{"compound": "hcp Ru", "space_group": "P63/mmc", "system": "(10-10) surface, 9.3 Å film", "method": "optB88-vdW", "surface energy per unit area [J m-2]": 3.22}
{"compound": "SnSSe", "space_group": "Cm", "method": "PBE+D3(BJ)", "mean atomic volume [Å^3/atom]": 24.0}
{"compound": "PbGeO₃", "space_group": "C2/m, No. 12", "system": "neutral interstitial hydrogen atom, cell size N_atoms = 30", "expt.": "PbGeO3 (phase not stated): optical gap = 3.94 eV (powder, nanostructure, flower-like microstructures of nanorods 100-300 nm wide, optical absorption edge)", "method": "DFT-PBEsol", "computed max. energy gap near EF [eV]": 1.114, "computed HOMO-LUMO energy gap ΔEHL [eV]": 0.000}
{"compound": "ordered Cs₀.₅Rb₀.₅H", "space_group": "R3̄m, No. 166", "system": "neutral cesium vacancy, cell size N_atoms = 28", "method": "DFT-PBE", "mean radial shift ⟨Δr⟩ of the defect's first neighbours (negative if inward) [Å]": 0.273, "displacement d_max of the most displaced host atom [Å]": 0.275}
{"compound": "Sr", "space_group": "Im-3m", "system": "(001) surface, 7.0 Å film", "method": "r2SCAN+rVV10", "remark": "doubtful: it includes the strain energy of another functional's geometry", "surface energy per unit area [J m-2]": 0.43}
{"compound": "Zn4Cd4S4Se3Te", "space_group": "Pm", "method": "Stillinger-Weber (force field)", "shear modulus (VRH average) [GPa]": 35.19, "Hill Young's modulus EH [GPa]": 90.24, "frequency of the highest optical mode at Γ in the computed cell [cm⁻¹]": 422.3, "excess enthalpy over a mechanical mixture of Pm Cd₈S₄Se₃Te and Pm Zn₈S₄Se₃Te [meV atom⁻¹]": 16.36}
{"compound": "ZrPI", "system": "tellurium substitutional on iodine in a sheet, 6.25% Te-doped", "method": "DFT-PBEsol", "computed max. energy gap near EF [eV]": 1.412, "computed HOMO-LUMO energy gap ΔEHL [eV]": 0.000}
{"compound": "GaSe (112̄0)", "space_group": "P6₃/mmc, No. 194", "system": "d_slab = 3.8 Å", "expt.": "GaSe (P-6m2): work function = 5.2 eV (ultraviolet photoemission in ultrahigh vacuum)", "method": "DFT-PBE", "E_vac − EF [eV]": 4.46}